Calculated properties

## triclinic C4H5N3O2 [P1, #1]
DSH results
calculated smallest direct gap: 5.127 eV

## monoclinic Sn3ZrS3Se5 [Cm, #8]
HSE06+D3(BJ) results
calculated smallest direct gap: 1.272 eV

## tetragonal AgCuAl2S4 [I-42m, #121], +1% (001) biaxial strain
HSE06 results
calculated smallest direct gap: 2.557 eV
hole mass (harmonic mean over directions): 0.648 m_e
energy relative to the unstrained cell: 1.031 meV/atom
mean in-plane stress, positive in tension: 0.910 GPa

## Pt5O8 [F-43m]
HSE06 results
calculated smallest direct gap: 0.871 eV

## monoclinic K2PbCl4 [C2/m, #12], -1.6% (001) biaxial strain
HSE06 results
calculated smallest direct gap: 4.606 eV
energy relative to the unstrained cell: 1.682 meV/atom
mean in-plane stress, positive in tension: -0.447 GPa

## rh-In2O3
DSH results
calculated smallest direct gap: 3.533 eV
observed: In2O3 (cubic bixbyite, Ia-3): band gap 2.9 eV

## rhombohedral C3H12AlN [R3m, #160], +3.6% biaxial strain in (11-20), no Poisson relaxation
DD-r2SCANH results
calculated smallest direct gap: 9.185 eV

## tetragonal Be8CoIrAl2 [P-4m2, #115]
PBEsol results
calculated smallest direct gap: 0.625 eV

## triclinic CuAgAl2Te4 [P1, #1]
PBEsol results
remark: doubtful: the gap is so narrow that the bands may be crossed or inverted
calculated smallest direct gap: 0.051 eV

## monoclinic CO2 [Cc, #9]
HSE06 results
calculated smallest direct gap: 9.756 eV

## perovskite CdTiO3 [Pnma, #62]
HSE06 results
calculated smallest direct gap: 3.695 eV
observed: band gap 2.8 eV (powder, diffuse reflectance)

## monoclinic CdGeBr4 [C2/m, #12]
HSE06 results
calculated smallest direct gap: 3.599 eV

## monoclinic Pb2Sn2SeTe3 [C2/m, #12]
B1WC results
calculated smallest direct gap: 0.688 eV

## Cu2HgHfS3Se [Cm]
PBEsol results
calculated smallest direct gap: 0.691 eV

## tetragonal Pb4CdTe5 [I4/mmm, #139], -2% (001) biaxial strain
HSE06 results
calculated smallest direct gap: 1.278 eV
energy relative to the unstrained cell: 10.28 meV/atom
mean in-plane stress, positive in tension: -2.557 GPa

## Pb2SnTiO6 [P4mm]
HSE06 results
calculated smallest direct gap: 3.432 eV

## TiSiO4 [Cmmm]
PBEsol results
calculated smallest direct gap: 1.080 eV

## tetragonal BaAgPO4 [P-42c, #112]
HSE06 results
calculated smallest direct gap: 4.159 eV
median energy of the optical transitions: 12.46 eV

## ZnAs2Te [R3m], +1% biaxial strain in the (0001) plane, other dimensions held
LC-ωPBE results
calculated smallest direct gap: 4.703 eV

## monoclinic GaNBr [C2/m, #12]
r2SCAN+rVV10 results
calculated smallest direct gap: 2.970 eV

## In2Al2BP5 [Cm], -1.2% biaxial strain in the (010) plane
evGW0@r2SCAN results
calculated smallest direct gap: 1.583 eV

## B2PAs [Cm]
HSE06 results
calculated smallest direct gap: 2.114 eV

## MgBr2 [I-42d]
GW (G0W0@r2SCAN) results
calculated smallest direct gap: 7.170 eV
observed: MgBr2 (P-3m1): band gap 8.2 eV

## tetragonal Ta4Os2NiPdSn4 [I-4, #82], +1.5% (001) biaxial strain
PBEsol results
calculated smallest direct gap: 0.791 eV

## trigonal ScAgSe2 [P-3m1, #164], +2.25% biaxial strain in (10-10), no Poisson relaxation
HSE06 results
calculated smallest direct gap: 2.418 eV
hole mass (harmonic mean over directions): 0.317 m_e
energy relative to the unstrained cell: 9.217 meV/atom
mean in-plane stress, positive in tension: 2.921 GPa

## monoclinic Y4Ta3NbO16 [C2, #5]
HSE06 results
calculated smallest direct gap: 5.288 eV

## C5H5BO4 [P21/c], -2.4% biaxial strain in the (001) plane
DD-RSH-CAM results
calculated smallest direct gap: 5.268 eV

## BiAsOS2 [P4/nmm], on the lattice of BiSbOS2
HSE06+D3(BJ) results
calculated smallest direct gap: 0.991 eV

## monoclinic Ca2TiSnPN3 [Pm, #6], +2.4% (001) biaxial strain
BLYP results
calculated smallest direct gap: 0.245 eV

## monoclinic AgAuSnO2 [C2/c, #15]
PBE0 results
calculated smallest direct gap: 2.459 eV

## hexagonal KYO2 [P6_3/mmc, #194]
HSE06 results
calculated smallest direct gap: 5.759 eV

## orthorhombic C3H7NO2Te [P2_12_12_1, #19]
mTASK results
calculated smallest direct gap: 4.831 eV